DFT results

We ran DFT (PBEsol) on InNbP2O8 [C2/m] and found that its mean atomic volume is 15.6 Å³ per atom. We ran r2SCAN meta-GGA on Ti₅Si [#155] (at 7.5 gigapascals) and found that its mean atomic volume is 15.4 Å³ per atom. We ran r2SCAN+SOC on TiRh₇ [#225] (+1% biaxial strain parallel to (110)) and found that its mean atomic volume is 14.0 Å³ per atom. We ran DFT (PBEsol) on BaSeCl [Immm] and found that its mean atomic volume is 32.6 Å³ per atom. When Ti₃Nb₂V₂ [#12] is calculated with r2SCAN meta-GGA, the mean atomic volume is 16.3 Å³ per atom. We ran DFT (PBEsol) on ordered Hg₀.₄Mg₀.₆S₀.₂Se₀.₈ [#160] (under uniaxial strain of +0.8% in the [0001] direction) and found that its mean atomic volume is 26.6 Å³ per atom. When MnCoPd₂Ni₂ [#10] (under uniaxial strain of +1.5% in the [010] direction) is calculated with HSE06 hybrid DFT (remark: doubtful), the mean atomic volume is 13.7 Å³ per atom. We ran MS0 on Rb2HgF6 [Fm-3m] and found that its mean atomic volume is 18.3 Å³ per atom. When VAlO₃ [#194] is calculated with MACE-MPA-0 (machine-learned potential), the mean atomic volume is 10.0 Å³ per atom. When CaFe2Si2 [I4/mmm] (-1% uniaxial strain along [001]) is calculated with SOGGA11, the mean atomic volume is 16.3 Å³ per atom. We ran PET-OMat-S (machine-learned potential) on Be₂AsN₃ [#36] and found that its mean atomic volume is 8.8 Å³ per atom. We ran DFT (PBEsol) on CaTiSeO₆ [#163] and found that its mean atomic volume is 11.9 Å³ per atom. When rock-salt CoO [Fm-3m] is calculated with SOGGA (remark: not the ground state), the mean atomic volume is 8.9 Å³ per atom. When CoO (Fm-3m) is measured, the volume is 9.68 Å³/atom (diffraction). When CdClI [#12] is calculated with r2SCAN+D3(BJ), the mean atomic volume is 30.5 Å³ per atom. We ran MACE-MPA-0 (machine-learned potential) on PbWF₆ [#87] (remark: doubtful) and found that its mean atomic volume is 22.9 Å³ per atom. We ran r2SCAN+rVV10 on C6H10S2 [P21/c] (-1.5% biaxial strain in the (001) plane) and found that its mean atomic volume is 10.2 Å³ per atom. We ran r2SCAN meta-GGA on Pd₂AlSn [#14] (under uniaxial strain of -0.8% in the [001] direction) and found that its mean atomic volume is 17.3 Å³ per atom. When RhHf [#221] is calculated with optB88-vdW, the mean atomic volume is 17.5 Å³ per atom. In experiments on it, the volume is 16.80 Å³/atom (diffraction). We ran r2SCAN meta-GGA on Ag₂CdSiTe₄ [#121] and found that its mean atomic volume is 31.5 Å³ per atom. When Ta4Mo3Ir [Pmmm] is calculated with DFT (PBEsol), the mean atomic volume is 16.2 Å³ per atom. When K4LiCuAsP [Cm] is calculated with DFT (PBEsol), the mean atomic volume is 27.4 Å³ per atom. We ran rVV10 on C₂Cl₄N₃Bi [#63] and found that its mean atomic volume is 20.5 Å³ per atom. We ran DFT (PBEsol) on LaCu₂As₂ [#164] and found that its mean atomic volume is 19.6 Å³ per atom. When Na₂MgZrSeS₃ [#12] (C2/m chemical order, 44% hetero-pairs) is calculated with PET-OMAD-S (machine-learned potential), the mean atomic volume is 20.5 Å³ per atom.